Mg$_2$GeSiN$_4$ (Pmn2$_1$), Fe dopant on a Si site, 1 of 4 replaced by CAM-B3LYP (remark: doubtful) -> computed widest gap near the Fermi level 4.294 eV
YScIn$_2$N$_4$ (Cmmm) by r²SCAN+D3(BJ)-ATM -> computed widest gap near the Fermi level 0.480 eV, computed gap between filled and empty levels 0.480 eV
Cd$_3$Zn$_4$S$_7$ (Cm) by HSE06 -> computed widest gap near the Fermi level 2.618 eV, computed gap between filled and empty levels 2.618 eV
CaAl2O4 (P21/m), Cd substituting for Ca, 1 in 4 by DD-r²SCANH -> computed widest gap near the Fermi level 7.427 eV, computed gap between filled and empty levels 7.427 eV
Hf2TiS4Se2, neutral S vacancy (next to 3 Hf) in a sheet, 27-atom cell by r2SCAN -> computed widest gap near the Fermi level 0.615 eV, computed gap between filled and empty levels 0.046 eV
Pt$_4$S$_3$Se$_5$, two-dimensional structure by GFN1-xTB (tight binding) -> computed widest gap near the Fermi level 1.055 eV, computed gap between filled and empty levels 1.055 eV
Rb$_4$SSe (P4/mmm), Cl dopant on a S site, Cl doping level: 25% by HSE06 -> computed widest gap near the Fermi level 2.353 eV, computed gap between filled and empty levels 0.000 eV
defect chalcopyrite cobalt thiogallate, In dopant on a Co site, In doping level: 20% by LDA -> computed widest gap near the Fermi level 0.223 eV, computed gap between filled and empty levels 0.000 eV
Rb$_2$SiS$_3$ (C2/m) by MGGAC -> computed widest gap near the Fermi level 3.816 eV, computed gap between filled and empty levels 3.816 eV
MgHg$_2$STe$_2$ (Cm), P dopant on a Te site (next to 3 Hg and 1 Mg), 1 of 12 replaced by HSE06 -> computed widest gap near the Fermi level 0.784 eV, computed gap between filled and empty levels 0.000 eV
Sb2SeTe2 (P-1) by r²SCAN+D3(BJ) -> computed widest gap near the Fermi level 0.314 eV, computed gap between filled and empty levels 0.314 eV [measured: Sb2SeTe2 (alloy, R-3m): band gap = 0.42 eV (98 K, FTIR)]
BaCoS$_2$O$_8$ (C2/m), neutral He in an interstitial position, 36-atom simulation cell by HSE06 -> computed widest gap near the Fermi level 4.874 eV, computed gap between filled and empty levels 4.874 eV, net spin moment of the cell 9 μB, largest spin moment on one atom 2.714 μB
Al$_5$Sb$_3$Te$_3$ (Pm) by PBEsol -> computed widest gap near the Fermi level 0.756 eV, computed gap between filled and empty levels 0.756 eV
BaSrPtO$_3$ (C2/m) by CAM-B3LYP (remark: doubtful: the step to a band edge, which was taken from another method's bands, may not hold here) -> computed widest gap near the Fermi level 4.825 eV, computed gap between filled and empty levels 4.825 eV
AGSe (AgGaSe$_2$) (P$\bar{4}$m2), Al dopant on a Ga site, 1 of 8 replaced by r2SCAN -> computed widest gap near the Fermi level 0.429 eV, computed gap between filled and empty levels 0.429 eV [measured: undoped AgGaSe2 (I-42d): band gap = 1.83 eV (direct)]
Cu3VS3Te (R3m), Bi substituting for Te, 1 in 4 by TASK -> computed widest gap near the Fermi level 0.801 eV, computed gap between filled and empty levels 0.000 eV